1. calcium titanate (CaTiO3) (#74): WC calculated direct gap Eg,dir 2.263 eV; vs experiment: CaTiO3 (orthorhombic perovskite, Pnma): smallest direct gap 3.5 eV (Gamma-Gamma, approximate)
2. PbGe2Si3N8 (#6): MACE-MPA-0 (machine-learned potential) (remark: without LO-TO splitting) highest-frequency Γ mode without LO–TO splitting 889 cm-1
3. ordered Sn0.5Si0.25Ge0.25O2 (#47): PBEsol maximum distance from Si to its first-shell neighbors 1.920 Å
4. Cd6S2SeTe3 (#8), -1% biaxial strain in the (001) plane: LDA V/N 28.6 Å3/atom
5. HfTa (#65), +1.5% shear strain between [001] and [010]: LDA (VWN) average DOS within approximately ±0.2 eV of the Fermi level 1.699 states/eV per atom, Fermi velocity averaged over the Fermi surface 4.057 10⁵ m/s
6. ilmenite-type manganese metagermanate, -1% uniaxial strain along [0001]: PBEsol largest local spin magnetic moment μ_spin 4.279 Bohr magnetons, strain-induced change in total energy 0.690 meV atom⁻¹, uniaxial stress σ (positive in tension) -1.910 GPa; vs experiment: MnGeO3 (R-3): ordered moment 4.6 μB (for Mn, at 4.2 K, by neutron diffraction, on a powder)
7. Pb2HfSnO6 (#123): r2SCAN (remark: doubtful: it includes the strain energy of another functional's geometry) formation energy from the elements -2.24 eV atom⁻¹
8. Mo2CSi (#166): r2SCAN V/N 12.9 Å3/atom
9. Hf3Ti5Si8 (Pmm2), at 20 GPa: r2SCAN cell parameter a 3.633 Å, unit-cell edge length b 7.520 Å, c-axis length 8.052 Å, density ρ 7.544 g/cm³, average nearest-neighbour interatomic distance 2.603 Å, minimum distance from Hf to its nearest neighbors 2.624 Å
10. Ag4VO4 (#82), +1% biaxial strain in the (100) plane, other dimensions held: PET-OMat-S (machine-learned potential) strain-induced change in total energy 1.523 meV atom⁻¹, average in-plane normal stress (+ tensile, − compressive) 1.508 GPa
11. La2ScTiO6 (#225): PBEsol formation energy from the elements -3.38 eV atom⁻¹
12. ordered W0.5Mo0.5S0.25Se1.75 (#6), +3% biaxial strain in the (001) plane: PBE+D3(BJ) V/N 20.4 Å3/atom
13. ScIn2YN4 (#156): PBEsol0 calculated bandgap energy 2.33 eV
14. ordered Sn0.25Ge0.25Si0.5O2 (#143), at 6 GPa: PBEsol V/N 16.0 Å3/atom
15. ordered Mg0.8Cd0.2S (#119): PBEsol calculated direct gap Eg,dir 2.597 eV
16. InGaS3 (#161): WC calculated bandgap energy 0.22 eV; vs experiment: InGaS3 (P61): band gap 2.73 eV (imaging spectroscopic ellipsometry)
17. layered α-lithium aluminate: HSE06@PBE calculated direct gap Eg,dir 8.827 eV
18. CdSnO2 (#99): PBE+D3(BJ) V/N 17.0 Å3/atom
19. BaTi2HfO6 (#155): PBE V/N 12.5 Å3/atom
20. CoFe3B2 (#42): PBEsol (remark: doubtful: it includes the strain energy of another functional's geometry) formation energy from the elements -0.37 eV atom⁻¹
21. W3MoS8 (P-6m2): rev-vdW-DF2 calculated bandgap energy 0.90 eV; vs experiment: Mo0.25W0.75S2 (alloy, P63/mmc): optical gap 1.9 eV (1 layer, reflectance contrast at room temperature)
22. ruthenium diphosphide (RuP2) (#58), on the lattice of RuAs2: r2SCAN bulk elastic modulus 91 GPa
23. aluminum nitride (AlN), at 3 GPa: PBE (remark: without LO-TO splitting) highest-frequency Γ mode without LO–TO splitting 718 cm-1; vs experiment: AlN (F-43m): highest zone-centre phonon 646 cm⁻¹ (film, infrared spectroscopic ellipsometry)
24. ordered Sn0.2Si0.8C (#160), -1% biaxial strain in the (0001) plane: SevenNet-l3i5 (machine-learned potential) V/N 11.4 Å3/atom
25. LuZn3PAs2 (#187), -1% uniaxial strain along [0001]: PBE0@PBE calculated bandgap energy 2.23 eV
26. Cs2KVF6 (#166): PBE+U V/N 19.7 Å3/atom; vs experiment: Cs2KVF6 (Fm-3m): volume 18.51 Å³/atom (diffraction)
27. AlIn4GaTe3Se3, two-dimensional (2D) nanosheet, -1.5% biaxial strain in its plane: PET-OMat-S (machine-learned potential) strain-induced change in total energy 3.450 meV atom⁻¹, avg. in-plane σ2D (tension > 0) -1.014 N/m
28. Ga2AlAs3 (#44): PBE V/N 23.9 Å3/atom
29. ordered Ta0.5Nb0.5S2 (#187): LDA average DOS within approximately ±0.2 eV of the Fermi level 0.853 states/eV per atom
30. Sn2CGe (#25): LDA average DOS within approximately ±0.2 eV of the Fermi level 0.311 states/eV per atom, Fermi velocity averaged over the Fermi surface 7.697 10⁵ m/s
31. CaAg (#63): LDA calculated bandgap energy 0.00 eV
32. tetragonal germanium dioxide, +1% biaxial strain in the (001) plane, other dimensions held: HSE06 calculated direct gap Eg,dir 2.964 eV; vs experiment: unstrained GeO2 (rutile, P42/mnm): band gap 4.68 eV